Computed values

Crystal  Space group  Functional  Result  observed
SrLa$_2$CoO$_6$  P2$_1$, monoclinic  r2SCAN+U  formation energy per atom -2.85 eV per atom  -
YFe$_2$B$_2$  I4/mmm, tetragonal  r²SCAN  elastic shear modulus 86 GPa; elastic modulus 215 GPa  -
Mn$_2$WO$_7$  P$\bar{1}$, triclinic  r2SCAN+U+rVV10  V/N 9.9 A^3/atom  -
PbPuTe2  R-3m  r2SCAN+rVV10  V/N 33.7 A^3/atom  -
Fr$_2$SrCdAt$_6$(10$\bar{1}$1) surface  P$\bar{3}$m1, trigonal  r2SCAN+rVV10  E$_{surf}$ 0.19 J m⁻²  -
FeNi$_2$Ge$_3$(021) surface  Pnma, orthorhombic  PBEsol  E$_{surf}$ 1.69 J m⁻²  -
In$_3$O$_4$  R3m, rhombohedral  r²SCAN  formation energy per atom -1.66 eV per atom  -
TlInO$_2$(OH)$_2$  Pm, monoclinic  r2SCAN+rVV10  elastic shear modulus 50 GPa; elastic modulus 133 GPa  -
BaO  R$\bar{3}$, rhombohedral  r²SCAN  clamped-ion permittivity ε$_∞$ computed with the r2SCAN functional 3.09  BaO (Fm-3m): electronic permittivity 3.9 (square of refractive index)
KV$_4$S$_8$  P$\bar{6}$m2, hexagonal  r²SCAN  bulk modulus B 32 GPa  -
Er$_2$Y$_2$Fe$_2$NiCuC$_4$(201) surface  P$\bar{4}$m2, tetragonal  r²SCAN  E$_{surf}$ 1.82 J m⁻²  -
Mo$_2$SiO$_5$  R$\bar{3}$c, rhombohedral  r²SCAN  mass per unit volume 5.24 g/cm^3; decomposition energy ΔE$_d$ (compound minus competing phases) 40 meV per atom; cohesive energy 6.05 eV per atom  -
Ni$_2$MoO$_5$  P$\bar{1}$, triclinic  r2SCAN+U  largest atomic magnetic moment 1.68 μ_B; magnetisation μ$_{0M}$ 0.00 T; energy by which FM order is favored over the best competing order -7 meV per magnetic atom  -
In$_2$Si  P$\bar{3}$m1, trigonal  r²SCAN  mass per unit volume 5.71 g/cm^3; cohesive energy 3.15 eV per atom; DOS at E$_F$ 0.26 per eV per atom  -
CaAgCoF$_6$  P$\bar{1}$, triclinic  r2SCAN+U  mass per unit volume 4.44 g/cm^3; decomposition energy ΔE$_d$ (compound minus competing phases) 63 meV per atom; DOS at E$_F$ 0.33 per eV per atom  -
PtP2  C2/c  r2SCAN+rVV10  V/N 16.7 A^3/atom  PtP2 (Pa-3): volume 15.40 Å³/atom (diffraction)
Cs$_4$SiTe$_4$  P$\bar{4}$3n, cubic  SCAN  calculated band gap E$_g$ 2.29 eV  -
BaHg$_2$(AsO$_4$)$_2$  C2/m, monoclinic  HSE06  calculated minimum direct energy gap 3.11 eV  -
Fe2MnSn  Cmcm  r²SCAN  calculated band gap E$_g$ 0.00 eV  -
BaSb2O6  P-31m  derived from diffusion Monte Carlo on cohesion (with LDA's fixed nodes) and from the RPA on formation and cohesion (on r2SCAN's orbitals)  cohesive-energy deficit in the random-phase approximation (RPA) 0.35 eV per atom  -
SrAlO$_2$F  P3, trigonal  r²SCAN  magnetic moment per atom 0.00 μB/atom  -
TaNb$_2$O$_8$  C2/m, monoclinic  HSE06  calculated band gap E$_g$ 3.78 eV  -
Y$_5$B$_2$  P2$_1$/c, monoclinic  r²SCAN  formation energy per atom -0.25 eV per atom  -
TiBN$_2$  Pmc2$_1$, orthorhombic  r²SCAN  formation energy per atom -1.29 eV per atom  -